{"compound": "CaNiCN", "space_group": "No. 129", "method": "LDA", "density of electronic states g(E) within roughly 0.2 eV on either side of the Fermi level [states/eV per atom]": 0.329}
{"compound": "pyrite-type SnO2", "space_group": "Pa-3", "system": "+1.5% shear strain between [110] and [001]", "method": "r2SCAN", "remark": "without LO-TO splitting", "highest phonon wavenumber at q = 0 (without LO–TO splitting) [cm-1]": 657, "lab value": "unstrained SnO2 (rutile, P42/mnm): highest zone-centre phonon = 776 cm⁻¹ (B2g Raman)"}
{"compound": "InCl2I", "space_group": "No. 12", "method": "MACE-MPA-0+D3(BJ) (machine-learned potential)", "lowest optical phonon frequency at Γ (imaginary shown as negative) [cm-1]": 10.59}
{"compound": "Y3IrAg2 intermetallic", "space_group": "No. 164", "method": "PET-OMAD-S (machine-learned potential)", "E_f [eV/atom]": -0.52}
{"compound": "Be3N2", "space_group": "P63/mmc", "method": "TM", "atomic volume [Å^3/atom]": 6.8, "lab value": "Be3N2 (Ia-3): volume = 6.75 Å³/atom (diffraction)"}
{"compound": "LaCo2As2 (lanthanum cobalt arsenide)", "space_group": "No. 69", "method": "HSE12s", "computed band gap [eV]": 0.00}
{"compound": "La3YBi4 intermetallic", "space_group": "No. 65", "method": "r2SCAN", "remark": "without LO-TO splitting", "highest phonon wavenumber at q = 0 (without LO–TO splitting) [cm-1]": 147}
{"compound": "Ru", "system": "uniaxial strain ∥ [0001]: +1.5%", "method": "HSE06", "atomic volume [Å^3/atom]": 13.3, "lab value": "unstrained Ru (P63/mmc): volume = 13.55 Å³/atom (diffraction)"}
{"compound": "ordered Sr2Si0.5Ge0.5O4", "space_group": "No. 22", "system": "shear strain of +1.5% between the [100] and [001] directions", "method": "B3LYP", "computed band gap [eV]": 5.54}
{"compound": "LiCa2SbO", "space_group": "No. 123", "method": "PBEsol", "G_VRH [GPa]": 48.55, "Young's modulus (Voigt–Reuss–Hill average) [GPa]": 115.0, "elastic tensor component C11 [GPa]": 128.6, "elastic tensor component C12 [GPa]": 29.49, "elastic tensor component C13 [GPa]": 34.44}
{"compound": "Cs2CdS2 (cesium cadmium sulfide)", "space_group": "No. 72", "system": "under biaxial strain of +0.8% in the (010) plane", "method": "PBEsol", "total energy per atom referenced to zero strain [meV per atom]": 0.535, "mean in-plane normal stress in the tension-positive convention [GPa]": 0.314}
{"compound": "Nb5Ru intermetallic", "space_group": "No. 65", "method": "PBEsol", "remark": "without LO-TO splitting", "highest phonon wavenumber at q = 0 (without LO–TO splitting) [cm-1]": 256}
{"compound": "ordered K0.5Na0.5AgC2N2", "space_group": "No. 10", "system": "at 4 GPa", "method": "PBE0", "lowest optical phonon frequency at Γ (imaginary shown as negative) [cm-1]": 32.69}
{"compound": "VRuPtAu intermetallic", "space_group": "No. 47", "system": "under biaxial strain of +1.5% in the (100) plane", "method": "r2SCAN", "remark": "doubtful", "cell parameter a [Å]": 3.749, "unit-cell parameter b [Å]": 3.927, "cell length c [Å]": 4.107, "density [g cm⁻³]": 14.94, "average nearest-neighbor distance [Å]": 2.715, "minimum first-shell distance around V [Å]": 2.715}
{"compound": "W4TiC5 (tungsten titanium carbide)", "space_group": "No. 187", "method": "PBEsol", "lowest optical phonon frequency at Γ (imaginary shown as negative) [cm-1]": 79.41}
{"compound": "ZrRuCu2 intermetallic", "space_group": "No. 123", "method": "vdW-DF-cx", "atomic volume [Å^3/atom]": 14.3}
{"compound": "BaAuZn2 intermetallic", "space_group": "No. 166", "method": "PBEsol", "atomic volume [Å^3/atom]": 24.2}
{"compound": "ordered Rb0.5Cs0.5ISe3", "space_group": "No. 6", "method": "PBEsol", "E_f [eV/atom]": -0.45}
{"compound": "Ge5Si", "space_group": "No. 4", "method": "r2SCAN", "remark": "without LO-TO splitting", "highest phonon wavenumber at q = 0 (without LO–TO splitting) [cm-1]": 390}
{"compound": "CdCuOS", "space_group": "No. 129", "system": "under biaxial strain of -1.5% in the (100) plane", "method": "SevenNet-0 (machine-learned potential)", "atomic volume [Å^3/atom]": 15.6}
{"compound": "spinel MgIn2Se4", "method": "GW (G0W0 from r²SCAN)", "computed smallest direct gap [eV]": 1.961}
{"compound": "KNaS (potassium sodium sulfide)", "space_group": "No. 62", "method": "PET-OMAD-S (machine-learned potential)", "atomic volume [Å^3/atom]": 33.7}
{"compound": "ordered CuAlSe1.5Te0.5", "space_group": "No. 5", "method": "PBEsol", "remark": "without LO-TO splitting", "highest phonon wavenumber at q = 0 (without LO–TO splitting) [cm-1]": 353}
{"compound": "Sr2CN2BrI", "space_group": "No. 8", "system": "lattice fixed to that of Ba2CN2BrI", "method": "r2SCAN", "lowest optical phonon frequency at Γ (imaginary shown as negative) [cm-1]": 49.44, "ε_∞ (isotropic average)": 3.026, "long-wavelength refractive index n_∞ averaged over polarisation directions": 1.739}
{"compound": "CuZnGe (copper zinc germanide)", "space_group": "No. 216", "method": "rev-vdW-DF2", "computed band gap [eV]": 0.00}
{"compound": "V2Ga3", "space_group": "C2/m", "system": "on the lattice of V2Al3", "method": "r2SCAN", "lowest optical phonon frequency at Γ (imaginary shown as negative) [cm-1]": 118.6}
{"compound": "Nb2Ag intermetallic", "space_group": "No. 12", "method": "rev-vdW-DF2", "density of electronic states g(E) within roughly 0.4 eV on either side of the Fermi level [states/eV per atom]": 0.701}
{"compound": "TiNiIn intermetallic", "space_group": "No. 194", "system": "lattice fixed to that of TiPtIn", "method": "PBEsol+SOC", "density of electronic states g(E) within roughly 0.2 eV on either side of the Fermi level [states/eV per atom]": 0.870, "largest atomic spin magnetic moment [μB]": 0.000}
{"compound": "Sc3S2", "space_group": "R-3m", "system": "+2.4% uniaxial strain along [0001]", "method": "HSE06", "density of electronic states g(E) within roughly 0.2 eV on either side of the Fermi level [states/eV per atom]": 0.571}
{"compound": "LaYGa2Si2", "space_group": "P-3m1", "system": "on the lattice of LaYGa2Al2", "method": "PBEsol", "intrinsic resistivity at 300 K [μΩ-cm]": 42.0}
{"compound": "ordered Al1.5Ga0.5SSe2", "space_group": "No. 8", "method": "r2SCAN", "remark": "doubtful", "m_e* [m_0]": 0.44}
{"compound": "ordered Zn0.2Hg0.8Se0.4Te0.6", "space_group": "No. 119", "system": "lattice fixed to that of CdHg4Se2Te3", "method": "PET-MAD-S 1.6 (machine-learned potential)", "remark": "without LO-TO splitting", "highest phonon wavenumber at q = 0 (without LO–TO splitting) [cm-1]": 172}